Computed values

Crystal	Symmetry	System	Functional	Remark	Calculated E_gap [eV]	expt.
TiO2-II	-	-	GW (G0W0@PBE)	-	4.07	TiO2 (Pbcn): band gap 3.18 eV (powder, nanostructure, valence-loss EELS and UV-VIS diffuse reflectance)
alpha-Zr	-	-	RPBE	-	0.00	band gap 0 eV (hexagonal, a metal, no gap)
monoclinic AgCuAl	No. 12	under biaxial strain of +3% in the (001) plane, other dimensions fixed	r2SCAN	-	0.00	-
hexagonal ThCo2H2	No. 191	-	r2SCAN	-	0.00	-
hexagonal PI3	No. 173	-	rSCAN	-	2.21	-
tetragonal ordered Sn0.5Ge0.5S2	No. 82	ε_[100] = +1.6%, uniaxial	PBE0@PBE	-	3.79	-
monoclinic ordered WS1.5Se0.5	No. 8	pressurized to 2 GPa	PBE0@PBE	-	1.83	-
Hf2ZrSiO8	I-4m2	+0.75% biaxial strain in the (001) plane	HSE06	-	6.00	-
B1 LaBi	-	lattice parameters set to LaSb values	revPBE	-	0.00	unstrained LaBi (NaCl type, Fm-3m): band gap 0 eV (a metal, no gap)
ordered InTe0.5Se0.25S0.25	-	atomically thin sheet, uniaxial strain εxx = -0.75%, x ∥ shortest lattice vector	HSE06@PBE	-	1.57	-
MgSnN2	P3m1	-2% biaxial strain in the (0001) plane	PW91	-	0.00	unstrained MgSnN2 (alloy, Fm-3m): band gap 2.3 eV
hexagonal PbZnS2	No. 187	-	optB86b-vdW	-	0.34	-
orthorhombic Ta3SbO10	No. 25	ε_[001] = +2.4%, uniaxial	optB88-vdW	-	0.86	-
trigonal HfZrSnO6	No. 156	pressurized to 2.5 GPa	LAK	-	3.39	-
trigonal LiAgB2H8	No. 156	-	rSCAN	-	3.88	-
rhombohedral ordered Sn0.75Ge0.25Te0.75Se0.25	No. 160	-	PBEsol	-	0.00	-
LaYAl2O6	P4/mmm	at 1.5 GPa	PBEsol	-	3.10	-
orthorhombic In2AlP2As	No. 44	-	r2SCAN	-	1.51	-
FeSi-type RuSi	-	-	GW (G0W0@PBE)	doubtful: the step to a band edge, which was taken from another method's bands, may not hold here	0.38	band gap 0.31 eV (activated resistivity)
hexagonal TaMoSb2Cl2	No. 187	-	LDA	-	0.00	-
orthorhombic ordered PbZnSe0.5Te1.5	No. 47	-	PBEsol	-	0.00	-
Ba2Sr2MoRuO8	Amm2	+2% biaxial strain in the (001) plane, other dimensions held	r2SCAN	-	0.40	-
tetragonal ordered Hf0.5Zr0.5SiO4	No. 119	+3% [001] uniaxial strain, lateral dimensions fixed	HSE06@PBE	-	6.65	-
monoclinic ordered NaTa0.5Nb0.5O3	No. 6	-	PBE0@PBE	-	4.68	-